DFT results

According to r²SCAN, Ag1 Au2 Ni1 (Pmm2, No. 25) (at p = 16 GPa) (remark: doubtful: two programs disagree under PBEsol) has a mean distance to the nearest neighbour of 2.709 Å.

According to PET-OMAD-S (machine-learned potential), C1 N3 Zr4 (Cmmm, No. 65) ([001] axis strained by +2%, remaining dimensions unchanged) has an energy relative to the unstrained cell of 5.876 meV/atom and a uniaxial stress, positive in tension of 7.835 GPa.

According to SevenNet-l3i5 (machine-learned potential), Co1 Cu1 (Cmmm, No. 65) (remark: without LO-TO splitting) has a highest zone-center phonon frequency of 274 cm⁻¹.

According to PBE0, Al1 Ga1 O3 (R3c, No. 161) (biaxial ε∥ = +2.4%, (0001) plane) has a calculated smallest direct gap of 6.286 eV. In the lab, Al1 Ga1 O3 (alloy, R-3c) shows a band gap of 6.45 eV (film, XPS energy-loss onset).

According to PET-OMat-S (machine-learned potential), AgCu2Al3 (P2/m) has a formation energy of -0.1 eV per atom.

According to PBE0, Ba1 S2 Sn1 (R-3m, No. 166) has a calculated smallest direct gap of 2.653 eV. Measurements on Ba1 S2 Sn1 (monoclinic, P21/c) find a band gap of 2.4 eV.

At the PBE level, Cd1 Mg1 S1 Se1 (P3m1, No. 156) (biaxial ε∥ = +2.4%, (10-10) plane) (remark: doubtful) shows a mean electronic relative permittivity of 5.501 and a long-wavelength refractive index (mean over directions) of 2.345.

At the HSE06 level, a 2D form of O3 Pd1 Se1 (biaxial strain ε∥ = +3%) shows an electron affinity of 3.6 eV.

At the PET-OMAD-S (machine-learned potential) level, Hf2SiGe (Pmmm) shows a bulk modulus of 124 GPa.

According to PBEsol, Co4 Ge1 Pt1 (P-6m2, No. 187) has a density of 11.62 g/cm³, a mean distance to the nearest neighbour of 2.386 Å, a lattice constant a of 4.072 Å, a lattice constant c of 5.012 Å and a mean distance from the Pt site to its 11 nearest neighbours of 2.543 Å.

At the SevenNet-0 (machine-learned potential) level, Al1 Cu1 O2 (R3m, No. 160) shows an elastic constant C44 of 27.52 GPa.

According to PBE, Bi1 Hf2 K1 O6 (P4/mmm, No. 123) has a formation energy of -2.6 eV per atom.

According to MS2, O2 W1 (P4_2/mnm, No. 136) (in the SnO2 lattice) has a density of states within about 0.2 eV of the Fermi level of 0.852 states/eV per atom.

According to MACE-MPA-0 (machine-learned potential), Fe1 Mo1 P1 Sb1 (P3m1, No. 156) has an elastic constant C44 of 74.58 GPa, a Poisson's ratio (Hill average) of 0.295, a longitudinal speed of sound in a polycrystal of 4.904 km/s, a transverse speed of sound in a polycrystal of 2.643 km/s and an elastic Debye temperature of 351.3 K.

At the PET-OMat-S (machine-learned potential) level, C2 Ge1 Si3 (Pm, No. 6) (remark: without LO-TO splitting) shows a highest zone-center phonon frequency of 774 cm⁻¹.

At the PBEsol level, a 2D form of Se2 V1 (+3% uniaxial strain along the shortest lattice vector, other dimensions fixed) shows a work function of 5.1 eV.